Calculated properties

DFT (r2SCAN) run on Mg2SeTe in R-3m finished: cell volume per atom = 23.3 A^3/atom
DFT (r2SCAN) run on rhombohedral Na4BaP2 in R-3m, No. 166 finished: cell volume per atom = 25.3 A^3/atom
DFT (LDA) run on tetragonal Ta4CoSi in I422, No. 97, +1.6% [110] uniaxial strain finished: cell volume per atom = 15.3 A^3/atom
hybrid DFT (HSE06) run on CoIr3Sb4Se4 in R3 finished: cell volume per atom = 19.3 A^3/atom
r²SCAN+SOC run on tetragonal Zn2GaAl2 in I4/mmm, No. 139 finished: cell volume per atom = 17.6 A^3/atom
DFT (r2SCAN) run on YAgGe in P63mc finished: cell volume per atom = 21.1 A^3/atom
PET-OMat-S (machine-learned potential) run on B3As2Sb in P3m1 finished: cell volume per atom = 15.5 A^3/atom
DFT (PBEsol) run on MgCrO4 in P21/c finished: cell volume per atom = 24.2 A^3/atom [measured: MgCrO4 (Cmcm): volume = 11.78 Å³/atom (diffraction)]
DFT (PBEsol) run on Al3Cu2Ni in Imma finished: cell volume per atom = 14.4 A^3/atom
hybrid DFT (HSE06) run on monoclinic LaYSbBi in Cm, No. 8 finished: cell volume per atom = 33.0 A^3/atom
DFT (r2SCAN) run on monoclinic CsZnAs in C2/m, No. 12, pressurized to 1 GPa finished: cell volume per atom = 31.6 A^3/atom
hybrid DFT (HSE06) run on Co3NiSi8 in Pm-3m finished: cell volume per atom = 12.5 A^3/atom